Computed values

| formula | space group | system | theory | remark | CBM depth below vacuum [eV] | lab value |
|---|---|---|---|---|---|---|
| trigonal indium gallium aluminum arsenide (InGaAlAs3) | P3m1 | (11-20) surface, 4.1 Å thick film | PBEsol | - | 3.7 | - |
| monoclinic Ge2BiSb3Te8 | Pm | freestanding sheet, 1L | LDA | doubtful | 4.8 | - |
| zincite (ZnO) | - | (10-10) surface, 14.2 Å thick film | r2SCAN | - | 4.7 | electron affinity 4.6 eV ((10-10) face) |
| 3R-MoSSe | R3m | freestanding sheet, N = 3 layers | LDA | doubtful | 5.7 | - |
| trigonal Hg3S2Te(11-20) slab | P3m1 | 8.8 Å thick film | PBE+D3(BJ) | - | 4.5 | - |
| monoclinic ordered Al0.75In0.25N(010) slab | Cm | 8.0 Å thick film | SCAN | - | 3.7 | - |
| rhombohedral indium selenide (InSe) | R3m | freestanding sheet, N = 3 layers | optB88-vdW | - | 5.0 | InSe (layered, R3m): electron affinity 4.45 eV (few layers) |
| rhombohedral SbScSe2Te | R3m | freestanding sheet, 1L | LDA | doubtful | 4.2 | - |
| trigonal indium aluminum arsenide (InAl2As3) | P3m1 | (11-20) surface, 4.1 Å thick film | PBE | - | 3.7 | - |
| rhombohedral ordered Cd0.5Hg0.5S0.5Se0.5(11-20) slab | R3m | 8.6 Å thick film | PBE | - | 4.6 | - |
| monoclinic gallium aluminum sulfide (GaAlS3) | C2/m | (100) surface, 15.1 Å thick film | PBEsol | - | 5.4 | - |
| HfZrO4 | P21/m | (010) surface, 7.1 Å film | PBEsol | - | 2.4 | - |